Calculations on indium substituting for magnesium (InMg) (site 2 of 4) in monoclinic Cd4Mg4Se5Te3 [Pm, No. 6] (1 of 8 replaced) with HSE06 yield a calculated largest spacing between adjacent energy levels near the Fermi level of 1.081 eV and a calculated HOMO-LUMO gap of 0.000 eV.
With HSE06, we obtain for orthorhombic AlAsGa2P2 [Pmm2, No. 25] a calculated largest spacing between adjacent energy levels near the Fermi level of 1.958 eV and a calculated HOMO-LUMO gap of 1.958 eV.
Experimentally, HgS (F-43m) has an optical gap of 0.54 eV (film, absorption edge from transmission and reflection). Calculations on beta-HgS [F-43m] with CAM-B3LYP yield a calculated largest spacing between adjacent energy levels near the Fermi level of 2.780 eV and a calculated HOMO-LUMO gap of 2.780 eV.
When GaSe (P-6m2) is measured, the band gap is 2.0 eV (300 K). Calculations on hexagonal gallium selenide [P-6m2, No. 187] with DSH yield a calculated largest spacing between adjacent energy levels near the Fermi level of 2.269 eV and a calculated HOMO-LUMO gap of 2.269 eV.
With HISS, we obtain for tetragonal AsB4P2Sb [P-4m2, No. 115] a calculated largest spacing between adjacent energy levels near the Fermi level of 1.675 eV and a calculated HOMO-LUMO gap of 1.675 eV.
With r²SCAN, we obtain for fluorine substituting for carbon (FC) in cubic silver tetracyanoborate [P-43m, No. 215] (1 of 12 replaced) a calculated largest spacing between adjacent energy levels near the Fermi level of 1.489 eV and a calculated HOMO-LUMO gap of 1.231 eV.
With r²SCAN+rVV10, we obtain for arsenic substituting for sulfur (AsS) in cubic Ag4O4STe [P213, No. 198] (1 of 4 replaced) a calculated largest spacing between adjacent energy levels near the Fermi level of 1.114 eV and a calculated HOMO-LUMO gap of 0.000 eV.
Calculations on Br substituting for Cl in Tl2TiFCl4 [P4/mmm] (1 in 16) with PBE0-1/3 yield a calculated largest spacing between adjacent energy levels near the Fermi level of 3.865 eV, a calculated HOMO-LUMO gap of 3.865 eV, a M_tot per cell of 4 μB and a highest spin magnetic moment among all atomic sites of 0.767 μB.
With r²SCAN+D3(BJ), we obtain for hexagonal BrHIY [P-6m2, No. 187] a calculated largest spacing between adjacent energy levels near the Fermi level of 3.438 eV and a calculated HOMO-LUMO gap of 3.438 eV.
As measured, ZnGeAs2 (I-42d) has a band gap of 1.15 eV. Calculations on chalcopyrite zinc germanium arsenide with HSEsol yield a calculated largest spacing between adjacent energy levels near the Fermi level of 0.939 eV and a calculated HOMO-LUMO gap of 0.939 eV.
In experiments on undoped MgSiAs2 (I-42d), the band gap is 1.83 eV. Calculations on tellurium substituting for magnesium (TeMg) in chalcopyrite magnesium silicon arsenide [I-42d, No. 122] (1 of 10 replaced) with ωB97X yield a calculated largest spacing between adjacent energy levels near the Fermi level of 5.157 eV and a calculated HOMO-LUMO gap of 5.157 eV.
With AM05, we obtain for Mn substituting for W in CaWO4 [I41/a] (12.5% Mn) (remark: doubtful) a calculated largest spacing between adjacent energy levels near the Fermi level of 1.845 eV.